{"formula": "Bi4O5Se", "sg": "P2/c", "case": "compare: mixture", "xc": "RPBE", "electronic band gap from the Hammer–Hansen–Nørskov (RPBE) functional [eV]": 1.21}
{"formula": "ZrCuZn", "sg": "Imma", "case": "compare: structure", "xc": "RPBE", "electronic band gap from the Hammer–Hansen–Nørskov (RPBE) functional [eV]": 0.00}
{"formula": "orthorhombic Li₇Rh", "sg": "Pmna", "case": "compare: mixture", "xc": "RPBE", "electronic band gap from the Hammer–Hansen–Nørskov (RPBE) functional [eV]": 0.00}
{"formula": "ZnPdF6", "sg": "R-3", "case": "compare: mixture", "xc": "RPBE", "electronic band gap from the Hammer–Hansen–Nørskov (RPBE) functional [eV]": 1.45}
{"formula": "orthorhombic Al₆Lu₃Pt₅", "sg": "Immm", "case": "compare: mixture", "xc": "RPBE", "electronic band gap from the Hammer–Hansen–Nørskov (RPBE) functional [eV]": 0.00}
{"formula": "cubic Ag₄InSm", "sg": "F4̄3m", "case": "compare: mixture", "xc": "RPBE", "remark": "4f levels left out", "electronic band gap from the Hammer–Hansen–Nørskov (RPBE) functional [eV]": 0.00}
{"formula": "orthorhombic AsRu₂", "sg": "Pnma", "case": "compare: mixture", "xc": "RPBE", "electronic band gap from the Hammer–Hansen–Nørskov (RPBE) functional [eV]": 0.00}
{"formula": "tetragonal Ge₆LaY₂", "sg": "P4̄m2", "case": "compare: mixture", "xc": "RPBE", "electronic band gap from the Hammer–Hansen–Nørskov (RPBE) functional [eV]": 0.00}
{"formula": "tetragonal GeLaPt", "sg": "I4₁md", "case": "compare: elements", "xc": "RPBE", "electronic band gap from the Hammer–Hansen–Nørskov (RPBE) functional [eV]": 0.00, "measured": "band gap = 0 eV (a metal, no gap)"}
{"formula": "SiB6O11", "sg": "C2", "case": "compare: mixture", "xc": "RPBE", "electronic band gap from the Hammer–Hansen–Nørskov (RPBE) functional [eV]": 6.12}
{"formula": "Na2Mn3Cl8", "sg": "R-3m", "case": "compare: mixture", "xc": "RPBE", "electronic band gap from the Hammer–Hansen–Nørskov (RPBE) functional [eV]": 2.28}
{"formula": "orthorhombic Si₄YZr₃", "sg": "Pmma", "case": "compare: mixture", "xc": "RPBE", "electronic band gap from the Hammer–Hansen–Nørskov (RPBE) functional [eV]": 0.00}
{"formula": "MgBe4S5", "sg": "I-4", "case": "compare: mixture", "xc": "RPBE", "electronic band gap from the Hammer–Hansen–Nørskov (RPBE) functional [eV]": 3.47}
{"formula": "orthorhombic B₁₂Ce₃Si₂", "sg": "Cmmm", "case": "compare: elements", "xc": "RPBE", "electronic band gap from the Hammer–Hansen–Nørskov (RPBE) functional [eV]": 0.00}
{"formula": "tetragonal F₂H₅P", "sg": "P4̄2₁m", "case": "compare: mixture", "xc": "RPBE", "electronic band gap from the Hammer–Hansen–Nørskov (RPBE) functional [eV]": 6.01}
{"formula": "monoclinic Be₄MgSe₄Te", "sg": "P2₁", "case": "compare: mixture", "xc": "RPBE", "electronic band gap from the Hammer–Hansen–Nørskov (RPBE) functional [eV]": 3.20}